DFT results

[vdW-DF-cx] Pd3Rh [Pmmm] (remark: doubtful): density of electronic states g(E) within roughly 0.2 eV on either side of the Fermi level = 1.911 states/eV per atom, max. atomic spin moment ms = 0.354 μ_B
[PET-OMat-S (machine-learned potential)] K2NiF4-type Ca2GeO4 [I4/mmm]: cell volume per atom = 12.1 Å³ per atom [experimental value: Ca2GeO4 (Pnma): volume = 14.46 Å³/atom (295 K, diffraction)]
[DFT-PBEsol] Sc3S2 [R-3m], -3% biaxial strain in the (10-10) plane: density of electronic states g(E) within roughly 0.2 eV on either side of the Fermi level = 0.900 states/eV per atom, total energy per atom referenced to zero strain = 18.46 meV/atom, direction-averaged in-plane stress σip (positive for tension) = -5.124 GPa
[DFT-HSE06] BaH5RhSr [Imm2]: enthalpy of formation = -0.66 eV/atom